Computed values

Task: estimate the r²SCAN+D4 result for rhombohedral Sb₃Te₄ (space group R3̄m).
Answer: volume 32 Å³ per atom

Task: estimate the DFT (r2SCAN) result for orthorhombic MgSeO₄ (space group Cmcm).
Answer: volume 12 Å³ per atom

Q: What does DFT (r2SCAN) give for AlSi2C2N (space group Cmc21)?
A: The volume is 10 Å³ per atom.

Q: What does DFT (r2SCAN) give for MgGaGeN3 (space group P3m1)?
A: The volume is 12 Å³ per atom.

Q: What does DFT (r2SCAN) give for orthorhombic Cu₂AlTe₃ (space group Imm2)?
A: The volume is 27 Å³ per atom.

Q: What does DFT (r2SCAN) give for tetragonal La₃BiO₂ (space group I4/mmm)?
A: The volume is 24 Å³ per atom.

Task: estimate the r²SCANh result for triclinic Ag₁₅Cd₈GaGe₈S₃₂ (space group P1).
Answer: volume 23 Å³ per atom

Q: What does DFT (r2SCAN) give for CsRuIr2O6 (space group Cmcm)?
A: The volume is 17 Å³ per atom.

Task: estimate the r²SCAN+rVV10 result for TlYS2 (space group R-3m).
Answer: volume 26 Å³ per atom

Task: estimate the r²SCAN+U result for triclinic NaNi₂Al₂SbSi₂O₁₂ (space group P1̄).
Answer: volume 12 Å³ per atom

Task: estimate the rev-vdW-DF2 result for γ-GaSe.
Answer: volume 25 Å³ per atom
When GaSe (P63/mmc) is measured, the volume is 24.13 Å³/atom (diffraction).

Task: estimate the DFT (r2SCAN) result for orthorhombic VFeB₆ (space group Pmn2₁).
Answer: volume 7 Å³ per atom

Q: What does DFT (r2SCAN) give for monoclinic Hf₄AgHg₂N₂ (space group P2/m)?
A: The volume is 17 Å³ per atom.

Task: estimate the DFT (r2SCAN) result for orthorhombic Mo₁₆Ga₅Al₇B₁₆ (space group Cmm2).
Answer: volume 11 Å³ per atom

Task: estimate the DFT (r2SCAN) result for K17CuC18O18N18 (space group C2).
Answer: volume 14 Å³ per atom

Q: What does DFT (r2SCAN) give for orthorhombic Na₃Ca₂SbO₆ (space group Fddd)?
A: The volume is 13 Å³ per atom.

Task: estimate the r²SCAN+rVV10 result for triclinic Ba₁₉Se₂₁ (space group P1̄).
Answer: volume 36 Å³ per atom

Task: estimate the DFT (r2SCAN) result for Sr8Hf3Ge5O24 (space group P4/m).
Answer: volume 12 Å³ per atom

Q: What does DFT (r2SCAN) give for CuAl (space group Pm-3m)?
A: The volume is 13 Å³ per atom.
When CuAl (C2/m) is measured, the volume is 14.03 Å³/atom (diffraction).

Q: What does DFT (r2SCAN) give for hexagonal InBO₃ (space group P6̄2c)?
A: The volume is 11 Å³ per atom.
Measurements on InBO3 (R-3c) find a volume of 10.36 Å³/atom (296 K, diffraction).

Task: estimate the DFT (r2SCAN) result for LiIr2O4 (space group P2/m).
Answer: volume 11 Å³ per atom

Q: What does DFT (r2SCAN) give for double perovskite LiLa₂TaO₆?
A: The volume is 13 Å³ per atom.

Task: estimate the DFT (r2SCAN) result for cubic Ti₄Os₂O (space group Fd3̄m).
Answer: volume 14 Å³ per atom

Q: What does DFT (r2SCAN) give for tetragonal BaPt₄Al₄ (space group P4/nmm)?
A: The volume is 18 Å³ per atom.

Task: estimate the DFT (r2SCAN) result for monoclinic CrNb₁₀VAsTe₁₅ (space group Pm).
Answer: volume 24 Å³ per atom

Task: estimate the DFT (r2SCAN) result for tetragonal Sc₂MoO₆ (space group P4₂/mnm).
Answer: volume 12 Å³ per atom

Task: estimate the DFT (r2SCAN) result for orthorhombic Sr₂(AsO₄)Cl (space group Pbcm).
Answer: volume 18 Å³ per atom

Task: estimate the DFT (r2SCAN) result for NaSi6N4 (space group Cc).
Answer: volume 14 Å³ per atom

Task: estimate the DFT (r2SCAN) result for CoRhSi (space group Pnma).
Answer: volume 12 Å³ per atom

Task: estimate the DFT (r2SCAN) result for rhombohedral GdAlO₃ (space group R3̄c).
Answer: volume 10 Å³ per atom
As measured, GdAlO3 (Pnma) has a volume of 10.38 Å³/atom (295 K, diffraction).

Q: What does r²SCAN+rVV10 give for tetragonal AgMg₂GaSe₄ (space group I4̄2m)?
A: The volume is 25 Å³ per atom.

Q: What does DFT (r2SCAN) give for Mo7Al6B28 (space group P6/m)?
A: The volume is 9 Å³ per atom.